Calculated properties

| Formula | Symmetry | System | Functional | Remark | Result | measured |
|---|---|---|---|---|---|---|
| NbWC2 | P-6m2, No. 187 | substitutional P on the C site (PC) (next to 3 Nb and 3 W), 1 out of 16 | TPSS | - | DOS near EF (about ±0.4 eV) 0.367 states/eV per atom | - |
| CoNiAlIn | I4/mmm, No. 139 | - | DFT (r2SCAN) | doubtful: it includes the strain energy of another functional's geometry | mixing energy relative to CoNiIn2 and CoNiAl2 in the P4/mmm structure 78.70 meV atom⁻¹ | - |
| 2H-vanadium(IV) sulfide | - | isolated sheet, 1 layer thick | PBE+D3(BJ) | - | EA 5.90 eV | - |
| tungsten hemiboride | I4/mcm, No. 140 | neutral H interstitial defect (H_i), supercell of 24 atoms, under tungsten-rich conditions | DFT (PBEsol) | - | E_f 0.65 eV | - |
| WMo5 | P2/m, No. 10 | (100) surface plane, 8.1 Å thick film | DFT-LDA | doubtful: it includes the strain energy of another functional's geometry | surface energy per unit area 3.70 J/m2 | - |
| TiSiN2O | Cc, No. 9 | - | DFT (PBEsol) | - | average distance from Ti to its 4 nearest neighbors 1.884 Å | - |
| LiCuH2 | I-42d, No. 122 | (110) surface plane, 9.0 Å thick film | hybrid DFT (HSE06) | - | VBM depth below vacuum 5.08 eV | - |
| IrCuAl2 | - | (110) film, about 8 Å thick, with Ti for the outermost Al | DFT (PBEsol) | - | work function φ 4.25 eV | - |
| rock-salt LiCl | Fm-3m | (110) surface, 9.0 Å film | DFT (r2SCAN) | - | EA 1.19 eV | - |
| ordered Cd0.75Hg0.25Te | P-43m, No. 215 | - | SevenNet-l3i5+D3(BJ) (machine-learned potential) | - | frequency of the highest optical mode at Γ in the computed cell 151.7 1/cm; mixing energy relative to HgTe and CdTe in the F-43m structure 3.488 meV atom⁻¹ | - |
| zinc-blende GaSb | F-43m | (110) surface, 17.6 Å film | DFT-LDA | - | VBM depth below vacuum 4.57 eV | ionisation energy = 4.91 eV ((110) face) |
| collapsed tetragonal calcium iron arsenide | - | - | DFT (PBEsol) | - | unit-cell edge length a 3.936 Å; length of lattice vector c 10.20 Å; theoretical density 6.341 g cm⁻³; average nearest-neighbor distance 2.448 Å; minimum interatomic distance 2.282 Å | a = 3.912, c = 11.667 Å (tetragonal, 175 K) |
| Li2CdSnS4 | Pmn21 | - | PET-OMAD-S (machine-learned potential) | - | mean atomic volume 22.3 A^3/atom | volume = 22.48 Å³/atom (296 K, diffraction) |
| cubic boron nitride | - | (110) surface plane, 11.5 Å thick film | DFT (PBE) | - | average nearest-neighbor distance 1.533 Å; vertical distance between the film's topmost and bottommost nuclei 10.23 Å; minimum interatomic distance 1.458 Å | - |
| In4SbAs2P | P-42m, No. 111 | - | DFT (PBE) | doubtful | Debye temperature (elastic) 218.9 K | - |
| cotunnite-type barium dihydride | - | - | DFT (r2SCAN) | - | mean atomic volume 18.5 A^3/atom | volume = 18.54 Å³/atom (diffraction) |